Calculated properties

trigonal CdZn2S2Te (P3m1, no. 156), biaxial ε∥ = +1%, (11-20) plane
functional: PET-OMat-S (machine-learned potential)
volume: 25.3 Å³ per atom

RhCuAl6 (P-6m2), at 2.5 GPa
functional: DFT-PBE
computed band gap: 0.00 eV

monoclinic Hf3ZrS8 (P2/m, no. 10)
functional: PBE+D3(BJ)
energy of formation: -1.70 eV per atom

CaPt2Al9 (P6/mmm), -2% biaxial strain in the (0001) plane
functional: MACE-MPA-0 (machine-learned potential)
volume: 18.6 Å³ per atom

beta-zinc pyrovanadate, at a pressure of 3 GPa
functional: CHGNet 0.3.0+D3(BJ) (machine-learned potential)
volume: 11.9 Å³ per atom
observed: Zn2V2O7 (C2/m) at ambient pressure: volume = 12.71 Å³/atom (diffraction)

NiCuSn3 (P3m1)
functional: PET-OMat-S (machine-learned potential)
bulk modulus: 64 GPa

orthorhombic Y2Sc2InGa2N7 (Imm2, no. 44)
functional: DFT-PBE
hole mass (harmonic mean over directions): 0.441 m_e

hexagonal Fe6GaSb (P-6m2, no. 187), in the ferromagnetic phase
functional: DFT-PBEsol
net moment: 1.69 μB per atom